Calculated properties

Q: What does MACE-MPA-0 (machine-learned potential) give for MgSnZn₂O₄ (P2/m)?
A: The volume per atom is 12.1 Å³/atom.

Q: What does rev-vdW-DF2 give for Pt2S3 (R-3m) (at 4.5 GPa)?
A: The volume per atom is 16.7 Å³/atom.

Q: What does TPSS give for cubic Ba₂BiTaO₆ (Fm-3m)?
A: The volume per atom is 16.1 Å³/atom.

Task: estimate the PBEsol result for CdO (Fm-3m).
Answer: volume per atom 13.0 Å³/atom
Measurements on it find a volume of 12.94 Å³/atom (diffraction).

Q: What does PET-OMat-S (machine-learned potential) give for Ni₂Al₃ (I4/mmm) (-2.4% strain applied along the [100] axis)?
A: The volume per atom is 12.7 Å³/atom.

Q: What does rVV10 give for V₂MoSe₄Te₂ (P3m1)?
A: The volume per atom is 23.4 Å³/atom.

Task: estimate the PET-OMAD-S+D3(BJ) (machine-learned potential) result for Zr₅SSe₉ (P3m1).
Answer: volume per atom 22.3 Å³/atom

Q: What does PBEsol give for Ba₃SrNb₂O₉ (P-3m1) (+2.4% strain applied along the [11-20] axis)?
A: The volume per atom is 15.6 Å³/atom.
Experimentally, unstrained Ba3SrNb2O9 (P63/mmc) has a volume of 16.33 Å³/atom (diffraction).

Q: What does r2SCAN+D3(BJ) give for Zr2S3Se (C2/m)?
A: The volume per atom is 24.0 Å³/atom.

Q: What does r2SCAN+D3(BJ) give for Li₂MgCdF₆ (P4/mmm)?
A: The volume per atom is 14.2 Å³/atom.

Q: What does PBEsol give for ZnMgSe2 (Cm) (Cm order)?
A: The volume per atom is 24.3 Å³/atom.

Task: estimate the TPSS result for TiGe2O6 (P-31m).
Answer: volume per atom 9.9 Å³/atom

Q: What does PBEsol give for BaSrLa₂CoTe₂O₁₂ (R3)?
A: The volume per atom is 13.2 Å³/atom.

Q: What does PBEsol give for MgCd₃Zn₂Se₆ (Cm) (biaxially strained by -0.5% in the (001) plane)?
A: The volume per atom is 25.8 Å³/atom.

Task: estimate the PBEsol result for chalcopyrite ZnSnAs₂ (biaxially strained by +1.5% in the (001) plane).
Answer: volume per atom 25.4 Å³/atom
In experiments on unstrained ZnSnAs2 (I-42d), the volume is 25.04 Å³/atom (diffraction).

Q: What does rev-vdW-DF2 give for HfTiVSe₆ (Cm) (-1.5% strain applied along the [010] axis)?
A: The volume per atom is 21.9 Å³/atom.

Q: What does MACE-MPA-0 (machine-learned potential) give for NbMnFeGa (P-43m)?
A: The volume per atom is 13.7 Å³/atom.

Task: estimate the PET-MAD-S 1.6 (machine-learned potential) result for HfZrAg (I4mm).
Answer: volume per atom 20.9 Å³/atom

Q: What does PBEsol give for CsNO2 (P3121)?
A: The volume per atom is 19.6 Å³/atom.

Task: estimate the LDA result for HfPd₂In (P4/mmm) (-0.75% strain applied along the [100] axis).
Answer: volume per atom 17.2 Å³/atom

Task: estimate the LDA result for MgPbSSe (R3m).
Answer: volume per atom 22.4 Å³/atom

Task: estimate the PBEsol result for MgPd₅Al₄ (P4/mmm).
Answer: volume per atom 14.4 Å³/atom

Q: What does HSE06+D3 give for COS (R3m) (at 6 GPa)?
A: The volume per atom is 15.6 Å³/atom.

Task: estimate the PBEsol result for CoNi₅ (P-62m) (biaxially strained by +2% in the (0001) plane).
Answer: volume per atom 10.7 Å³/atom

Q: What does CHGNet 0.3.0 (machine-learned potential) give for Co₆CuAg (Pmm2)?
A: The volume per atom is 12.0 Å³/atom.

Task: estimate the r²SCAN result for SrCuSCl (P4/nmm).
Answer: volume per atom 21.1 Å³/atom

Task: estimate the PET-OMAD-S (machine-learned potential) result for Zn₅Te₂SSe₂ (P1) (ordering with P1 symmetry, 61% of pairs unlike).
Answer: volume per atom 23.8 Å³/atom

Task: estimate the MACE-MPA-0 (machine-learned potential) result for ScCoBC (Pmm2).
Answer: volume per atom 11.0 Å³/atom

Task: estimate the HSE06 result for Rb₄HfSe₄ (I-42m).
Answer: volume per atom 51.1 Å³/atom

Q: What does HSE06 give for WAs (Cmcm) (biaxially strained by -1.5% in the (001) plane)?
A: The volume per atom is 15.4 Å³/atom.

Task: estimate the MACE-MPA-0 (machine-learned potential) result for TiNb₃W₃Al (R3) (+1.5% strain applied along the [11-20] axis).
Answer: volume per atom 16.9 Å³/atom

Task: estimate the PBEsol result for Y₅HfN₆ (C2/m) (at p = 5 GPa).
Answer: volume per atom 13.3 Å³/atom